compound; space group; system; experiment; method; remark; result
Sm2Sb3Te; P4mm; -; -; r²SCAN; -; "ρ 7.56 g/cm3; density of states at the Fermi level 0.488 per eV per atom"
CsCaI3; Pm-3m; -; -; r2SCAN+rVV10; -; formation enthalpy -1.83 eV/atom
orthorhombic LiAlS2; Pna21, no. 33; -; -; an optimally tuned hybrid (PBE-based); -; "theoretical direct–fundamental bandgap difference (optimally tuned hybrid functional) 0.07 eV; short-range HFX fraction α_SR (tuned) 39.2 %; spread Ω of the Wannier function used in the optimal tuning 1.84 Å²"
orthorhombic BaCu4AlGe3; Cmcm, no. 63; -; -; r²SCAN; -; net spin moment 0.00 μB per atom
BaSeO3; P21/m; -; formation enthalpy -1040.6 kJ/mol (single crystal, 298 K); PBE; -; formation enthalpy -1.91 eV/atom
AgMn2O4; P2/m; -; -; r2SCAN+U; -; formation enthalpy -1.57 eV/atom
monoclinic YPt2Sn2; P21/m, no. 11; -; -; r²SCAN; -; average volume per atom 21.9 Å³/atom
monoclinic AlHSe; P21/m, no. 11; -; -; r2SCAN+rVV10; -; formation enthalpy -0.59 eV/atom
rhombohedral LiBaCl3; R-3c, no. 167; -; -; a fit to the RPA's screening (on r2SCAN's bands); -; screening parameter 1.31 Å⁻¹
NbVS2; P21/m; no spin; -; r²SCAN; -; average volume per atom 14.8 Å³/atom
tetragonal NaNi2As2; I4/mmm, no. 139; -; -; r²SCAN; -; "ρ 6.00 g/cm3; energy of cohesion 3.62 eV/atom; density of states at the Fermi level 0.55 per eV per atom"
Ba2CaCuFe2F14; C2/c; -; -; r2SCAN+U; the magnetic order is undecided; "largest atomic magnetic moment 4.05 μ_B; volume magnetization μ_0M 0.00 T; energy of the lowest non-ferromagnetic order relative to the ferromagnetic state -14 meV per magnetic atom"
orthorhombic Cu2SiSe3; Imm2, no. 44; -; -; HSE06; -; theoretical E_gap 0.62 eV
tetragonal Sr5Cu2F12; P4/mmm, no. 123; -; -; r2SCAN+rVV10; -; formation enthalpy -3.63 eV/atom
cubic Rb2PtI6; -; -; optical gap 1.33 eV (powder); PBE; -; theoretical direct gap E_g^dir 0.53 eV
orthorhombic ordered K0.5Li0.5NiO2; Cmcm, no. 63; -; -; r2SCAN+U; -; "largest atomic magnetic moment 1.00 μ_B; volume magnetization μ_0M 0.00 T; energy of the lowest non-ferromagnetic order relative to the ferromagnetic state -6 meV per magnetic atom"
trigonal CaAl3GeS5; P-3m1, no. 164; -; -; HSE06; -; theoretical E_gap 1.03 eV
orthorhombic W2MnB6; Cmcm, no. 63; -; -; PBE; -; "largest atomic magnetic moment 0.58 μ_B; volume magnetization μ_0M 0.08 T; magnitude of the spin polarisation of the Fermi-level density of states 14 %; energy of the lowest non-ferromagnetic order relative to the ferromagnetic state 4 meV per magnetic atom"
monoclinic Cs2AcBr5; C2/c, no. 15; -; -; r2SCAN+rVV10; -; average volume per atom 41.6 Å³/atom
orthorhombic Y2PtAs; Cmcm, no. 63; -; -; r²SCAN; -; net spin moment 0.00 μB per atom
orthorhombic Li2Si2O5; Ccc2, no. 37; -; formation enthalpy -602.5 kcal/mol (298 K, crystalline, from the elements); r2SCAN+U+rVV10; -; formation enthalpy -2.89 eV/atom
tetragonal SmPd6In; P4/mmm, no. 123; -; -; r²SCAN; -; average volume per atom 16.9 Å³/atom
hexagonal YAuIn; P-62m, no. 189; -; -; r²SCAN; -; "ρ 9.74 g/cm3; energy relative to competing phases -75 meV atom⁻¹; energy of cohesion 4.18 eV/atom; density of states at the Fermi level 0.34 per eV per atom"
Ra4Cu3TeO12; R-3m; -; -; r²SCAN; -; "ρ 8.29 g/cm3; energy relative to competing phases 77 meV atom⁻¹; energy of cohesion 4.36 eV/atom; density of states at the Fermi level 0.34 per eV per atom"
cubic FeBe4Al; F-43m, no. 216; -; -; r²SCAN; -; bulk modulus K 138 GPa
monoclinic Sr(OH)F·H2O; Cm, no. 8; -; -; r2SCAN+rVV10; -; net spin moment 0.00 μB per atom
tetragonal AgPbF6; P42/m, no. 84; -; -; HSE06; -; theoretical E_gap 2.13 eV
tetragonal ZnGa2GeAs4; I-4, no. 82; -; -; r²SCAN; -; electronic part of the relative permittivity at the r²SCAN level 13.05
rhombohedral PbBeO3; R-3c, no. 167; -; -; r²SCAN; -; average volume per atom 11.3 Å³/atom
hexagonal Gd3Zr2B10; P6/mmm, no. 191; -; -; PBE; -; "ρ 7.35 g/cm3; energy of cohesion 6.43 eV/atom; density of states at the Fermi level 0.27 per eV per atom"
orthorhombic CsCu2VSe4; Ama2, no. 40; -; -; PBE; -; net spin moment 0.00 μB per atom
tetragonal FeBeSi; P4/nmm, no. 129; -; -; r²SCAN; -; formation enthalpy -0.11 eV/atom